Computed values

Compound; Symmetry; Case; Method; Computed energy gap [eV]; experiment
Ni3TeO6; R3; -; r²SCAN; 1.7; band gap = 2.6 eV (single crystal, optical transmittance)
orthorhombic Ga3N4Sb; Amm2; -; GGA-PBE; 0.0; -
monoclinic Ga8NaPd; C2/m; -; GGA-PBEsol; 0.0; -
tetragonal S2Sb2SnTe2; I-4m2; -; AM05; 0.0; -
trigonal PtS4V; P-3m1; -; DFT-LDA; 0.0; -
CSn9; I-4; -; r²SCAN; 0.0; -
h-BN; P6_3/mmc; +1% biaxial strain in the (0001) plane; GW (G0W0 from LDA); 4.8; unstrained BN (h-BN, P63/mmc): band gap = 6.1 eV
trigonal AlGaInP3; P3m1; +2% biaxial strain in the (0001) plane; HSEsol; 1.7; -